Q: What does TPSS give for Sr2CdAlBi4 (space group I-4m2) (-3% biaxial strain in the (001) plane)?
A: The calculated bandgap is 0.00 eV.

Q: What does DFT-PBEsol give for O8 Ti3 V1 (space group Cm) (-1% biaxial strain in the (001) plane)?
A: The calculated bandgap is 0.17 eV.

Q: What does DFT-r2SCAN give for Ba1 Ge3 O9 Sr2 (space group P4/mmm) (+1.5% biaxial strain in the (110) plane)?
A: The calculated bandgap is 0.18 eV.

Task: estimate the RPBE result for an atomically thin sheet of Bi1 Sb3 Te6.
Answer: calculated bandgap 0.71 eV

Q: What does HSE06@PBE give for YCl3 (space group P63/m) (-2.4% uniaxial strain along [0001], other dimensions held)?
A: The calculated bandgap is 5.34 eV.

Q: What does rSCAN give for Ge2 Sn1 Te3 (space group P-3m1)?
A: The calculated bandgap is 0.00 eV.

Q: What does DFT-r2SCAN give for Nb1 O10 Ta3 (space group Pm) (+1.2% biaxial strain in the (001) plane)?
A: The calculated bandgap is 3.32 eV.

Q: What does DFT-HSE06 give for zinc-blende InP (space group F-43m) (+1% biaxial strain in the (001) plane, other dimensions held)?
A: The calculated bandgap is 0.89 eV.
Experimentally, unstrained InP (cubic (-43m), F-43m) has a band gap of 1.35 eV.

Q: What does r2SCAN+D3(BJ) give for MgSnO2 (space group Pmm2) (Pmm2 order with 75% unlike pairs)?
A: The calculated bandgap is 1.58 eV.

Task: estimate the GW (G0W0 from PBE) result for Hf1 O4 Zr1 (space group Cmmm) (+1.5% biaxial strain in the (001) plane).
Answer: calculated bandgap 5.03 eV

Q: What does WC give for Fe8 Sc1 Ta3 (space group P3m1) (no spin)?
A: The calculated bandgap is 0.00 eV.

Task: estimate the DFT-r2SCAN result for L12 LuPt3.
Answer: calculated bandgap 0.00 eV

Task: estimate the DFT-PBEsol result for PtCu (space group P4/mmm) (at 12 GPa).
Answer: calculated bandgap 0.00 eV

Q: What does DFT-HSE06 give for In2Al2P3As (space group R3m)?
A: The calculated bandgap is 1.52 eV.

Task: estimate the PBEsol+D3(BJ) result for C1 Ge1 (space group P63/mmc) (started as P63/mmc).
Answer: calculated bandgap 0.68 eV

Q: What does DFT-PBE give for C1 Ge1 O4 (space group F-43m) (remark: doubtful)?
A: The calculated bandgap is 3.15 eV.

Q: What does r2SCAN+D4 give for Cd1 Hg4 Te5 (space group I-4m2)?
A: The calculated bandgap is 0.00 eV.
Measurements on Hg0.8Cd0.2Te (alloy, F-43m) find a band gap of 0.16 eV (298 K, optical absorption).

Q: What does DFT-PBEsol give for WIr3 (space group Pm-3m)?
A: The calculated bandgap is 0.00 eV.

Task: estimate the DFT-r2SCAN result for Nb1 Se2 Ta1 Te2 (space group P3m1).
Answer: calculated bandgap 0.00 eV

Q: What does vdW-DF-C09 give for GaAl2NP2 (space group P3m1) (remark: doubtful: the gap is so narrow that the bands may be crossed or inverted)?
A: The calculated bandgap is 0.04 eV.

Task: estimate the DFT-r2SCAN result for InSb-I (+2.4% uniaxial strain along [111]).
Answer: calculated bandgap 0.00 eV
In experiments on unstrained InSb (sphalerite, F-43m), the band gap is 0.17 eV (300 K, direct).

Task: estimate the r2SCAN+rVV10 result for Cu1 Ge2 Sr1 Zn1 (space group I-4m2) (+1.5% biaxial strain in the (001) plane, other dimensions held).
Answer: calculated bandgap 0.00 eV

Q: What does DFT-r2SCAN give for Fe (space group Fm-3m) (+0.8% biaxial strain in the (001) plane) (remark: doubtful)?
A: The calculated bandgap is 0.00 eV.
Experiment gives unstrained Fe (Im-3m) a band gap of 0 eV (a metal, no gap).

Task: estimate the DFT-r2SCAN result for O4 Pb2 S2 Ti1 Zr1 (space group I4mm).
Answer: calculated bandgap 1.56 eV